First-principles data

Compound  Space group  Case  Functional  Calculated band gap [eV]  experimental value
IrPtNi3Al5  P4mm  (110) surface, 4.1 Å film  DFT-HSE06  0.00  -
RuPb2  P42/mnm  -  HISS  0.00  -
HfZrS2Te2  P2/m  -  HSEsol  0.00  -
V5Cr(100) slab  Cmmm  4.1 Å film  DFT-PBEsol  0.00  -
AuPd2InSn2(10-10) slab  P-3m1  11.9 Å film  DFT-HSE06  0.00  -
CuAl2Se4(101) slab  I-42m  19.1 Å film  optB86b-vdW  0.00  -
zinc molybdenum oxide  C2/c  2D form, 1 layer  rVV10  2.89  ZnMoO4 (P2/c): optical gap 3.17 eV (at an unstated temperature, by optical absorption, on a powder of microcrystals)
Sc4BBi2(001) slab  I4/mmm  7.5 Å film  DFT-HSE06  0.00  -
MoPd3Rh5  Imm2  -  DFT-PBEsol  0.00  -
Sc2Pd2Sn(0001) slab  R-3m  4.9 Å film  rMS-RPBEl  0.00  -
SrSbS2I(010) slab  P21/m  10.5 Å film  DFT-r2SCAN  2.13  -
AuAsSe  Pca21  -  r2SCAN+D3(BJ)  0.48  -